Y2NiMnO6 (P21/c): theory against experiment

Curie-Weiss temperature
- calculated, r2SCAN+U: 161 K
- measured: 84 K (by magnetic susceptibility, on a polycrystal)

Band gap
- calculated, DFT-HSE06: 3.02 eV
- calculated, r2SCAN+U: 2.10 eV
- calculated, r2SCAN+U+rVV10: 2.11 eV
- calculated, DFT-PBE: 1.15 eV
- calculated, DFT-r2SCAN: 1.90 eV
- measured: 1.68 eV (monoclinic B-site ordered double perovskite, ceramic, UV-visible absorption)

Net moment
- calculated, PBE+U: 0.5 μB/atom
- calculated, r2SCAN+U+rVV10: 0.5 μB/atom
- calculated, DFT-PBE: 0 μB/atom
- calculated, r2SCAN+U: 0.5 μB/atom
- calculated, DFT-r2SCAN: 0.5 μB/atom
- measured: 0.485 μB (saturation moment per atom, polycrystal, magnetisation at 5 K and 5 T)